| Crystal | Symmetry | Case | Method | Result | expt. |
|---|---|---|---|---|---|
| cristobalite-type BPO4 | I-4 | - | revPBE | mean atomic volume 11.3 Å^3/atom | volume 10.38 Å³/atom (diffraction) |
| In3GaSbP3 | No. 160 | - | PET-OMAD-S (machine-learned potential) | mean atomic volume 26.1 Å^3/atom | - |
| HfWTi2O8 | No. 8 | uniaxial [010] strain of +3% | r2SCAN | mean atomic volume 13.0 Å^3/atom | - |
| ordered Sc0.25Al0.75N | No. 8 | +1% (100) biaxial strain | PET-OMat-S (machine-learned potential) | mean atomic volume 11.7 Å^3/atom | - |
| aurous bromide | No. 138 | - | HSE06@PBE | calculated Eg (direct) 2.406 eV | - |
| 24R-carborundum | - | at 16 GPa | GFN1-xTB (tight binding) | hole effective mass mh* harmonically averaged over directions 0.909 m₀ | SiC (6H, P63mc) at ambient pressure: hole mass 1 m_e |
| Al2Ga6Te3Se3S2 | Pm | at 1.5 GPa | PBE+D3(BJ) | mean atomic volume 24.7 Å^3/atom | - |
| CsCr3TaO9 | No. 31 | - | PBE+U | ΔEf -2.35 eV per atom | - |